Within r²SCAN+rVV10, Pb3SiTe4 (Pm-3m, No. 221) is found to have a ΔEf of -0.22 eV atom⁻¹.
Within r²SCAN+rVV10, Ag2I3Br (P-1) is found to have a ΔEf of -0.22 eV atom⁻¹.
Within r²SCAN, LuRh3B2 (P6/mmm, No. 191) is found to have a ΔEf of -0.76 eV atom⁻¹.
Cd3BeS4 (I-42m, No. 121) was studied in r²SCAN+rVV10, where its ΔEf equals -0.88 eV atom⁻¹.
BaSrSiSe4 (P21/m, No. 11) was studied in r²SCAN+rVV10, where its ΔEf equals -1.65 eV atom⁻¹.
Within r²SCAN, Ru4Pt3 (P-3m1, No. 164) (spin-unpolarized) is found to have a ΔEf of 0.00 eV atom⁻¹.
Within r²SCAN, LaFe2Al2B (P4/mmm, No. 123) is found to have a ΔEf of -0.29 eV atom⁻¹.
Within r²SCAN, ZrGe3 (Cmcm, No. 63) is found to have a ΔEf of -0.37 eV atom⁻¹.
Within r²SCAN+rVV10, NH4HCO2 (Pc, No. 7) is found to have a ΔEf of -0.75 eV atom⁻¹. Experimentally, it has a formation enthalpy of -567.5 kJ/mol (quoted from a thermochemical compilation).
Within r²SCAN, Cr2Ga (I4/mmm, No. 139) is found to have a ΔEf of -0.08 eV atom⁻¹.
Within r²SCAN, HfNiAl (P-62m, No. 189) is found to have a ΔEf of -0.68 eV atom⁻¹.
Within r²SCAN, Ca2Cu6P5 (I4/mmm, No. 139) is found to have a ΔEf of -0.55 eV atom⁻¹.